crystal; symmetry; system; theory; mean atomic volume [Å³ per atom]; expt.
IrAl₄; R-3m, no. 166; -; HISS; 15.1; -
CsKBe₂Br₆; Cm, no. 8; under biaxial strain of -0.75% in the (100) plane; SevenNet-l3i5 (machine-learned potential); 34.8; -
kesterite Cu₂ZnSnSe₄; -; under biaxial strain of +0.5% in the (100) plane; DFT (PBEsol); 22.7; unstrained Cu2ZnSnSe4 (I-42m): volume 22.93 Å³/atom (diffraction)
ScCo₂Pb; Fm-3m, no. 225; -; DFT (PBEsol); 15.0; -
Ga₃AlP₂As₂; R3m, no. 160; -; PET-OMat-S (machine-learned potential); 22.3; -
ZrTiSnTe₆; P3m1, no. 156; -; r²SCAN+rVV10; 30.5; -
In₂GaAlSb₄; I-4, no. 82; -; DFT (PBEsol); 31.6; -
Cs2S; Fm-3m; -; GAM; 48.1; Cs2S (Pnma): volume 39.93 Å³/atom (diffraction)
NaInP₂Se₃S₃; P1, no. 1; -; HSE06+D3; 24.4; -
rhombohedral Sb₂Te₃; -; -; r²SCAN+rVV10; 32.9; volume 31.97 Å³/atom (302 K, diffraction)
ZnHg₂Cu₃; P-3m1, no. 164; -; r2SCAN meta-GGA; 15.0; -
Mg₂SiSe₄; Fd-3m, no. 227; 1.5 GPa; PET-OMAD-S (machine-learned potential); 21.5; -
Zr₄O₂SbS; P-6m2, no. 187; -; HSE06 hybrid DFT; 15.9; -
Be₂CdZnSe₂S₂; C2, no. 5; -; PET-MAD-S 1.6 (machine-learned potential); 19.5; -
CdSnBr6; R-3; -; BEEF-vdW; 32.5; -
ZrTa2C; Cmmm; -; vdW-DF-cx; 16.0; -